We ran PBE on NaAuO2 (sodium aurate) in P-3m1, trigonal and found that its N(E) within ~0.2 eV of E_F is 0.651 states/eV per atom and its Fermi velocity averaged over the Fermi surface is 2.041 10⁵ m/s.

We ran PBE on YNi2B2C (yttrium nickel borocarbide) in I4/mmm, tetragonal and found that its N(E) within ~0.2 eV of E_F is 0.477 states/eV per atom, its intraband plasma frequency ω_p (isotropic average) is 4.536 eV, its intraband plasma frequency ω_p (E ∥ ab) is 4.745 eV, its Drude plasma energy ħω_p along the c axis is 4.086 eV, its orientation-averaged ρλ product is 10.07 10⁻¹⁶ Ω m² and its basal-plane ρλ is 9.210 10⁻¹⁶ Ω m². When it is measured, the plasma energy is 4.25 eV (by reflectance and electron energy loss) and the plasma energy is 4.25 eV (reflectance and EELS).

When intermetallic LaAg2 in P6/mmm, hexagonal is calculated with PW91, the N(E) within ~0.2 eV of E_F is 0.875 states/eV per atom.

When Li3SbTe4 in Pm-3m, cubic is calculated with rSCAN (remark: doubtful), the N(E) within ~0.2 eV of E_F is 0.565 states/eV per atom.

When hafnium carbide (Hf3C2) in P63/mmc, hexagonal (at 3 GPa) is calculated with PBEsol, the N(E) within ~0.2 eV of E_F is 0.259 states/eV per atom.

When Y2VN2O2 in P-6m2, hexagonal (at 2.5 GPa) is calculated with PBEsol, the N(E) within ~0.2 eV of E_F is 0.445 states/eV per atom, the electron spin polarization in an energy window around E_F is 82.83 % and the largest local spin magnetic moment μ_spin is 0.536 μB.

When intermetallic PdPb4 in Ccce, orthorhombic (+1% uniaxial deformation along [010], cell otherwise fixed) is calculated with PBEsol (remark: doubtful), the N(E) within ~0.2 eV of E_F is 0.514 states/eV per atom and the E_strained − E_unstrained is 0.492 meV per atom.

When potassium silver phosphide (K3Ag3P2) in Pmmm, orthorhombic is calculated with PBEsol, the N(E) within ~0.2 eV of E_F is 0.498 states/eV per atom.